DFT results

GGA-PBEsol predicts that 2H delafossite AgAlO2 has a lowest ω_opt(Γ) (< 0 if imaginary) of 51.69 1/cm, a ⟨ε_∞⟩ of 6.022, a directionally averaged long-wavelength refractive index of 2.454 and a birefringence (n_e − n_o) of -0.171.
HSE gives FeMn2CoAl2 (I4/mmm) a calculated band gap E_g of 0.00 eV.
HSE gives antifluorite Li2Te (Fm-3m) (-1% biaxial strain in the (001) plane) an average volume per atom of 22.4 A^3/atom. As measured, unstrained Li2Te (Fm-3m) has a volume of 22.93 Å³/atom (diffraction).
r²SCAN predicts that MgCdZn3Te5 (Imm2) has a hole effective mass (harmonic mean over directions) of 0.318 m0.
rVV10 gives PbZnSSe (P63mc) (at 3 GPa) a calculated smallest direct gap of 1.174 eV.
rSCAN gives AlB2N3 (Imm2) (at 6 GPa) an average volume per atom of 7.1 A^3/atom.
HSE06+BSE gives Li2AcAlTeSe2S (P1) a BSE refractive index at 589 nm of 2.776.
r²SCAN+SOC gives RePt3 (I4/mmm) an average volume per atom of 14.9 A^3/atom.